compound	symmetry	theory	volume [Å³/atom]	experimental value
Ba2CoS3	Pnma, #62	r2SCAN	26.5	-
Ca4In2N	Cmmm, #65	r2SCAN	24.9	-
BeF4Li2	P-1, #2	r²SCAN+rVV10	10.1	BeF4Li2 (R-3): volume = 10.82 Å³/atom (diffraction)
HgO4W	C2/c, #15	r²SCAN+rVV10	13.3	volume = 13.47 Å³/atom (295 K, diffraction)
SrPdH2	P4/mbm	r2SCAN	13.9	-
GaPSi	P3m1, #156	r2SCAN	20.2	-
LiN4ReSr2	P21/m, #11	r²SCAN+rVV10	14.7	-
Ti2TaGe2	P4/mbm	r2SCAN	16.0	-
Cs2O3Pb2	R3m, #160	r2SCAN	29.6	-
K5Sb4	C2/m, #12	r²SCAN+rVV10	38.8	-
CuNSr	Cmcm, #63	r²SCAN+rVV10	19.0	CuNSr (Pnma): volume = 17.92 Å³/atom (diffraction)
Cl6MgSe	R-3, #148	r²SCAN+rVV10	22.6	-
LiPdTe	F-43m, #216	r2SCAN	19.8	-
CaCdI4	P2/m, #10	r²SCAN+rVV10	38.0	-
Ti36Al20N21	P3m1	r2SCAN	12.8	-
MnNi3O6	R3, #146	r²SCAN+U	9.3	-